* W4MoC5 (space group Cm), at 5 GPa: GGA-PBEsol V/N 10 Å3/atom
* ordered AlP0.6As0.4 (space group I-4m2): r²SCAN (remark: doubtful: the differences between the cells may be largely numerical noise or rounding) mean electronic dielectric constant ε_∞ 7.671
* DyTiFe5Co6 (space group Imm2): GGA-PBE V/N 13 Å3/atom
* MnWSb2 (space group P-3m1), P = 6 GPa: LAK (remark: doubtful: the k-mesh, or the interpolation on it, may be too coarse) total DOS at the Fermi energy 0.371 states/eV per atom, Fermi-surface average of v_F 4.207 10⁵ m/s, spin polarisation of the electronic states near the Fermi level -1.71 %
* PbZnSe2 (space group P3m1): PET-OMAD-S (machine-learned potential) ΔE_f -0.4 eV atom⁻¹
* ordered Ge0.5SiSn0.5C (space group Imm2): WC calculated band gap 0.0 eV
* Tl2MgZnH6 (space group Fm-3m), +2.4% biaxial strain in the (110) plane, other dimensions held: GGA-PBE calculated direct gap E_g,dir 0.781 eV
* HCoO2 (space group Cmcm): DFT-LDA V/N 7 Å3/atom [experiment: HCoO2 (P63/mmc): volume = 7.77 Å³/atom (diffraction)]
* Pb4SiC3 (space group P3m1), P = 6 GPa: rev-vdW-DF2 N(E) within ~0.2 eV of E_F 0.300 states/eV per atom
* TaRu3O8 (space group Cmmm): GGA-PBEsol V/N 11 Å3/atom
* MoSiC2 (space group P3m1): TPSS N(E) within ~0.2 eV of E_F 0.416 states/eV per atom
* ordered InP0.25As0.75 (space group Amm2): GGA-PBE ΔE_f -0.2 eV atom⁻¹
* Pb2FeSe2Te (space group P3m1): GGA-PBEsol V/N 25 Å3/atom
* Sr2RhO4 (distrontium rhodate) (space group I4/mmm), P = 15 GPa: GGA-PBEsol N(E) within ~0.2 eV of E_F 0.553 states/eV per atom, spin polarisation of the electronic states near the Fermi level -4.16 %, maximum site-projected spin moment 0.119 μB
* Pb2SnTiO6 (space group P4/mmm): GGA-PBE calculated band gap 1.9 eV
* ScP2S4Cl (space group P4/mmm): GGA-PBEsol V/N 22 Å3/atom